V2ZrBaO8 (P-3m1, no. 164) by HISS+SOC -> computed energy band gap 5.5 eV
ZrKCsF6 (P312, no. 149), -4.5% biaxial strain parallel to (10-10), zero out-of-plane strain by r²SCAN -> computed energy band gap 7.8 eV
Ga5P3As2 (Cm, no. 8) by HSE -> computed energy band gap 2.1 eV; vs measured: GaAs0.4P0.6 (alloy, F-43m): band gap 2.1 eV (300 K)
Al2Au2S3Se (C2, no. 5), cell parameters taken from Ag2Al2S3Se by MGGAC -> computed energy band gap 2.5 eV
BaCaTe2 (P4/mmm) by BLYP -> computed energy band gap 2.1 eV
LaCuS2 (P3m1) by PBEsol+D3(BJ) -> computed energy band gap 1.4 eV
Pb2CdI6 (C2/m, no. 12) by HISS -> computed energy band gap 3.1 eV
Fe2TlNaSe4 (C2, no. 5) by HSE -> computed energy band gap 1.6 eV
Ba2IrNiO6 (Fm-3m) by rev-vdW-DF2+SOC -> computed energy band gap 0.0 eV
In2Cd2Zn3S8 (F222, no. 22), (001)-plane biaxial strain: -2.4% by HSE -> computed energy band gap 2.3 eV
MgBa2S3 (P-3m1, no. 164), cell parameters taken from Sr2MgS3 by r2SCAN0+SOC -> computed energy band gap 3.4 eV
4H-SnS2 by HSE06+D3(BJ) -> computed energy band gap 2.0 eV; vs measured: band gap 2.22 eV (4-layer polytype, optical absorption)